At the PET-OMAD-S+D3(BJ) (machine-learned potential) level, ordered In$_{0.2}$Ga$_{0.8}$P$_{0.6}$Sb$_{0.4}$ [R3m, #160] ((0001)-plane biaxial strain: +1.5%) shows an energy relative to the unstrained cell of 4.341 meV/atom and a mean in-plane stress, positive in tension of 1.910 GPa.
According to HSE06, iridium monoboride [P6$_3$/mmc, #194] has a computed band gap of 0.00 eV.
At the GGA-PBEsol level, strontium metaniobate [C2/m, #12] (remark: doubtful) shows a hole mass (harmonic mean over directions) of 1.232 m_e.
According to r²SCAN, PbWF6 [Fm-3m] has a lowest optical phonon at the zone centre (negative if imaginary) of -30.78 cm⁻¹.
According to SOGGA11, AgIn2AsS2 [I-4m2] (remark: doubtful) has a mean electronic relative permittivity of 8.154 and a long-wavelength refractive index (mean over directions) of 2.856.
According to GGA-PBEsol, Ba2AsP7 [P1] has a bulk modulus of 20 GPa.
At the r²SCAN level, SnHg$_3$ZnS$_5$ [R3m, #160] shows a lowest optical phonon at the zone centre (negative if imaginary) of -25.04 cm⁻¹.
According to WC, ScZrNi$_2$ [Fm-3m, #225] has a computed band gap of 0.00 eV.
According to r²SCAN+rVV10, GeSc$_2$STe$_3$ [R3m, #160] (+1% equibiaxial strain in (0001), other strain components zero) has a lowest optical phonon at the zone centre (negative if imaginary) of 34.21 cm⁻¹.
According to r²SCAN, barium peroxide [C2/m, #12] has a volume of 16.6 Å³ per atom. Measurements on BaO2 (I4/mmm) find a volume of 16.33 Å³/atom (diffraction).
At the r²SCAN+rVV10 level, Sr2SiO4 [P21/m] shows a mean electron mass of 0.46 electron masses.
According to HSE06, Ag$_3$Au$_5$ [Amm2, #38] has an energy of formation of -0.04 eV per atom.
At the optB88-vdW level, VAu5 [P2/m] (+1.5% biaxial strain in the (001) plane, other dimensions held) shows a net moment of 0.00 μB per atom.
According to PET-OMAD-S (machine-learned potential), RhAl6Ge2 [P-62m] has a volume of 16.4 Å³ per atom.
According to GLLB-SC, monoclinic Mg₃AsClI₂ [Pm, #6] has a mean electron mass of 0.30 electron masses.
According to PET-OMAD-S (machine-learned potential), ordered Ge$_{0.125}$Si$_{0.875}$ [Amm2, #38] has a mean lattice thermal conductivity at 300 K of 49.34 W/(m K) and a mean lattice thermal conductivity at 300 K with a single isotope of each element of 53.73 W/(m K).
According to HISS, ordered Ba$_{0.25}$Sr$_{0.75}$O [Pm-3m, #221] ((001)-plane biaxial strain: -2%) has a lowest optical phonon at the zone centre (negative if imaginary) of 64.37 cm⁻¹.
At the GGA-PBEsol level, Y$_2$AuCuGe$_2$ [P3m1, #156] shows a lowest optical phonon at the zone centre (negative if imaginary) of 82.36 cm⁻¹.
According to SevenNet-0 (machine-learned potential), Ag2CuAsSe4 [I-4] has a bulk modulus of 46 GPa.
According to r²SCAN, cubic perovskite cesium magnesium trichloride has a Poisson's ratio (Hill average) of 0.241, a longitudinal speed of sound in a polycrystal of 4.466 km/s, a transverse speed of sound in a polycrystal of 2.609 km/s and an elastic Debye temperature of 290.7 K.
At the HSE06+D3(BJ) level, TaWMo$_2$S$_8$ [P3m1, #156] ((0001)-plane biaxial strain: +1%) shows a density of states within about 0.4 eV of the Fermi level of 0.149 states/eV per atom, an energy relative to the unstrained cell of 3.407 meV/atom and a mean in-plane stress, positive in tension of 3.163 GPa.
At the r²SCAN level, ordered ZnS$_{0.5}$Se$_{0.25}$Te$_{0.25}$ [Amm2, #38] shows a hole mass (harmonic mean over directions) of 0.313 m_e.
According to DD-r²SCANH, PbSbO$_2$I [Cmcm, #63] has a computed band gap of 2.98 eV. Measurements on PbSbO2I (alloy, I4/mmm) find a band gap of 2.48 eV (UV/Vis diffuse reflectance).
According to GW (G0W0@PBEsol), ordered HfSi$_{0.5}$Ge$_{0.5}$O$_4$ [C222, #21] has a computed band gap of 5.51 eV.